{"compound": "tetragonal Al2CuRu (110) surface", "space_group": "P4/mmm", "system": "slab thickness = 8.6 Å", "method": "DFT (PBEsol)", "workfunction [eV]": 4.83}
{"compound": "orthorhombic Ge2N2O (010) surface", "space_group": "Cmc2_1", "system": "slab thickness = 5.8 Å", "method": "DFT (PBEsol)", "valence band maximum below the vacuum level [eV]": 6.44}
{"compound": "hexagonal ordered Ta0.5Nb0.5Co3", "space_group": "P-6m2", "system": "neutral hydrogen interstitial (H_i), 24-atom cell, μi = μi(pure element)", "method": "DFT (r2SCAN)", "formation energy [eV]": -0.13}
{"compound": "orthorhombic CrSr2O4Cl", "space_group": "Pbcm", "system": "neutral carbon interstitial (C_i), 32-atom cell, μi = μi(pure element)", "method": "DFT (r2SCAN)", "remark": "doubtful", "formation energy [eV]": 3.84}
{"compound": "trigonal Ni2MgO3", "space_group": "P-3m1", "method": "DFT (PBEsol)", "remark": "doubtful", "magnetization M [Bohr magnetons per atom]": 0.13}
{"compound": "orthorhombic AgCo3 (100) surface", "space_group": "Pmmn", "system": "slab thickness = 8.2 Å", "method": "DFT (PBEsol)", "average nearest-neighbor distance ⟨dNN⟩ [Å]": 2.433, "separation of the film's two opposite outermost atomic planes [Å]": 6.597, "smallest interatomic separation [Å]": 2.376}
{"compound": "TaNbC", "space_group": "P3m1", "system": "(11-20) surface, 7.8 Å film", "method": "DFT (PBE)", "workfunction [eV]": 3.50}
{"compound": "fluorite-type cobalt disilicide", "space_group": "Fm-3m", "system": "neutral vacancy on the silicon sublattice (V_Si), 48-atom simulation cell", "method": "DFT (PBE)", "remark": "doubtful", "N(E) within ~0.4 eV of EF [states/eV per atom]": 0.440}
{"compound": "InCu2La", "system": "(110) surface slab, thickness: approx. 7 Å", "method": "DFT (r2SCAN)", "N(E) within ~0.2 eV of EF [states/eV per atom]": 0.624}
{"compound": "tetragonal SnHfSi2O8", "space_group": "I-4m2", "method": "SevenNet-0 (machine-learned potential)", "shear sound speed (polycrystalline) [km/s]": 3.894, "θD^el [K]": 581.5}
{"compound": "InAlMgO4", "space_group": "R3m", "method": "SevenNet-0 (machine-learned potential)", "mean atomic volume [A^3/atom]": 11.5}
{"compound": "FeNi", "system": "(101) surface slab, film thickness ~10 Å, {111}-oriented with respect to the parent cubic axes, Ru in place of the outermost Fe", "method": "DFT (PBE)", "workfunction [eV]": 5.19}
{"compound": "tetragonal Mo2W5", "space_group": "I4/mmm", "method": "vdW-DF-C09", "N(E) within ~0.4 eV of EF [states/eV per atom]": 0.528}
{"compound": "face-centered tetragonal indium (110) surface", "system": "slab thickness = 19.5 Å", "method": "DFT (PBE)", "workfunction [eV]": 3.95, "experiment": "In (I4/mmm): work function 4.09 eV (polycrystal, photoelectric effect)"}
{"compound": "VSe2", "space_group": "P-3m1", "system": "sheet, 3 layers", "method": "PBE+D3(BJ)", "remark": "not the ground state", "workfunction [eV]": 5.01, "experiment": "VSe2 (P-3m1): work function 5 eV (film, 1 layer, 300 K, synchrotron photoemission)"}
{"compound": "hexagonal CuCo", "space_group": "P-6m2", "system": "neutral vacancy on the copper sublattice (V_Cu), 36-atom simulation cell", "method": "DFT (PBEsol)", "N(E) within ~0.4 eV of EF [states/eV per atom]": 1.056, "spin polarisation in the vicinity of the Fermi level [%]": -63.92, "largest single-site spin moment (m_max) [μB]": 1.550}
{"compound": "orthorhombic NiGe", "space_group": "Pnma", "system": "(100) surface, 10.7 Å film", "method": "PET-OMat-S (machine-learned potential)", "surface energy [J m-2]": 1.63}
{"compound": "Cd8S5Se3", "space_group": "Pm", "system": "Bi substituting for Cd (site 8 of 8), 1 in 16", "method": "DFT (LDA)", "lattice constant a [Å]": 6.866, "cell length b [Å]": 4.131, "length of lattice vector c [Å]": 14.42, "avg. dopant–NN distance (4 neighbors) [Å]": 2.787, "change in average atomic volume [%]": 1.279}
{"compound": "Sc2GaAlS6", "space_group": "R3", "method": "MACE-MPA-0 (machine-learned potential)", "mean atomic volume [A^3/atom]": 19.7}
{"compound": "alpha-cristobalite germanium dioxide", "system": "neutral hydrogen interstitial (H_i), 24-atom simulation cell", "method": "DFT (r2SCAN)", "calculated widest DOS gap near the Fermi level EF [eV]": 3.333, "calculated energy separation between the highest filled and lowest empty states [eV]": 0.000, "experiment": "undoped GeO2 (rutile, P42/mnm): band gap 4.68 eV (10 K, optical absorption)"}
{"compound": "cubic ZrSi2N4", "space_group": "Fd-3m", "method": "DFT (PBEsol)", "static dielectric constant ε0": 17.5}
{"compound": "InAs (indium arsenide)", "system": "(110) surface slab, thickness ≈ 9 Å, P substituted for the outermost As", "method": "DFT (PBEsol)", "conduction band minimum below the vacuum level [eV]": 4.23}
{"compound": "cubic In3La (111) surface", "space_group": "Pm-3m", "system": "slab thickness = 5.4 Å", "method": "DFT (PBEsol)", "surface energy [J m-2]": 0.84}
{"compound": "trigonal Ga12Te9Se2S", "space_group": "P31m", "method": "PBE+D3(BJ)", "ΔHf [eV per atom]": -0.36}